We ran PBEsol on Ru2PtNiAl4 (#123) and found that its DOS near EF (about ±0.4 eV) is 0.335 states/eV per atom.

When the (11-20) surface of ZrTiNi2Ge2 (R3m) (6.0 Å film) is calculated with MACE-MPA-0 (machine-learned potential), the surface energy γ is 1.8 J/m^2.

When Ba2WO5 (#62) is calculated with PBEsol, the heat of formation is -2.8 eV atom⁻¹.

When orthorhombic GdNiO3 is calculated with MACE-MPA-0 (machine-learned potential), the V/N is 11 Å^3/atom.

We ran LDA on Se-site S (3-fold site) in a sheet of HfSe3 (1-in-48 replacement) and found that its ionization potential is 5.6 eV.

When VTaC2 (#143) is calculated with optB88-vdW, the DOS near EF (about ±0.4 eV) is 0.488 states/eV per atom.

When the (11-20) surface of ThSi2 (P6/mmm) (12.3 Å film) is calculated with r²SCAN, the surface energy γ is 1.0 J/m^2.

We ran r2SCAN+rVV10 on the (001) surface of YbNi4P2 (P42/mnm) (7.1 Å film) and found that its DOS near EF (about ±0.2 eV) is 1.211 states/eV per atom.

When the (1 0 0) surface of PtCu3 (#139) (3.7 Å slab) is calculated with r2SCAN+D3(BJ)+SOC, the work function φ is 4.9 eV.

When Si-site Bi (site 2 of 2) in CaSi3 (#139) (1-in-48 replacement) is calculated with r2SCAN+D3(BJ)-ATM, the energy of substitution is 0.9 eV.

We ran HSE06 on a sheet of Zr6PS9Te2 (middle pair) and found that its electron affinity χ is 4.8 eV.

When the (1 1 0) surface of Ra2TlTaO6 (#225) (6.0 Å slab) is calculated with HSE12s, the calculated Eg is 2.0 eV.

We ran PBEsol on Ba2CoN2 (C2/m) and found that its lowest zone-centre optic mode frequency (negative when imaginary) is 65.85 cm-1.

When a neutral As vacancy (site 5 of 7) in ordered In0.5Al0.5P0.125As0.875 (#160) (supercell size: 48 atoms, reference: pure elements) is calculated with SevenNet-l3i5 (machine-learned potential), the ΔEf is 1.7 eV.

We ran HSEsol on a sheet of RhTeCl (#12) (3 monolayers) and found that its calculated Eg is 1.7 eV. In the lab, bulk RhTeCl (C2/m) shows a band gap of 0.7 eV (295 K, transmission EELS excitation onset).

When a neutral In-on-Sn antisite in Sr2InSn (#225) (supercell size: 32 atoms, reference: pure elements) is calculated with r²SCAN, the ΔEf is 0.2 eV.